First-principles data

Formula & Symmetry & System & Method & Remark & Result & expt. \\
\hline
Mn3MgS4 & P-4m2 & - & HSE06 & - & computed band-gap energy 3.27 eV & - \\
cubic perovskite HgCsCl3 & - & - & PBE & - & Hill-averaged shear modulus GH 10.08 GPa; E_VRH 27.04 GPa; elastic modulus C11 44.04 GPa; elastic modulus C12 20.70 GPa; elastic modulus C44 9.14 GPa; Poisson's ratio from the Hill-averaged bulk and shear moduli 0.342 & - \\
GeSi7 & I-42m & -1% biaxial strain in the (001) plane & GFN1-xTB (tight binding) & - & strain energy 1.831 meV/atom; average in-plane stress (tensile positive) -1.327 GPa & - \\
L12 Zn3Nb & Pm-3m & - & PBEsol & - & elastic modulus C44 100.9 GPa; Poisson's ratio from the Hill-averaged bulk and shear moduli 0.257; aggregate compressional wave velocity VP 5.495 km/s; polycrystalline shear wave velocity 3.143 km/s; elastic Debye temperature θD 425.5 K & - \\
Sn2PbO3 & P4/nmm & +1.5% strain applied along the [001] axis & LDA & - & V/N 17.7 Å^3/atom & - \\
Cu3Co & Cmmm & +1% strain applied along the [100] axis & PBEsol & - & net magnetic moment μ 0.33 Bohr magnetons per atom & - \\
TiSnS2Se2 & Pm & - & PBE+D3(BJ) & - & electronic DOS in a window of about ±0.2 eV centered on the Fermi energy 0.228 states/eV per atom & - \\
Zn3S2Se & Cm & - & Stillinger-Weber (force field) & - & V/N 21.0 Å^3/atom & - \\
ZnLa & Pm-3m & - & PET-MAD-S 1.6 (machine-learned potential) & - & V/N 26.2 Å^3/atom & volume 26.37 Å³/atom (diffraction) \\
rhombohedral Sb & R-3m & -1% uniaxial strain along [11-20] & PET-MAD-S 1.6 (machine-learned potential) & - & V/N 31.6 Å^3/atom & unstrained Sb (R-3m): volume 29.96 Å³/atom (4 K, diffraction) \\
cubic perovskite sodium antimonate & - & - & PBEsol & - & electronic DOS in a window of about ±0.2 eV centered on the Fermi energy 0.196 states/eV per atom; energy difference ΔE with respect to the Pnma phase 93.21 meV/atom & - \\
CsCu3S2 & P-3m1 & -3% uniaxial strain along [1-100] & PBE & doubtful & CBM effective mass 0.48 mₑ & - \\